Computed values

cubic FePtPd2 (Fm-3m) by r2SCAN → net magnetization 1.04 μ_B/atom
cubic Mn3AlC (Pm-3m), uniaxial strain ε = -1.6% along [110] by PBE → net magnetization 0.78 μ_B/atom [lab value: unstrained Mn3AlC (Pm-3m): saturation moment per atom = 0.726 μB (powder, 77 K, Faraday balance)]
orthorhombic SrPbRu2O6 (Imm2) by PBE → net magnetization 0.36 μ_B/atom
VSnO4 (Cmmm) by PBEsol → net magnetization 0.17 μ_B/atom
AlB2-type CrB2 (P6/mmm) by PBEsol → net magnetization 0.32 μ_B/atom
tetragonal Mn3O2F4 (P4_2/mnm) by PBE+U → net magnetization 1.44 μ_B/atom
rhombohedral NiPt (R-3m) by LDA (VWN) → net magnetization 0.49 μ_B/atom [lab value: NiPt (disordered, Fm-3m): saturation moment per atom = 0.25 μB (disordered, vibrating sample magnetometer)]
monoclinic CrI2 (P2_1), (010)-plane biaxial strain: +4.5% by SCAN → net magnetization 0.00 μ_B/atom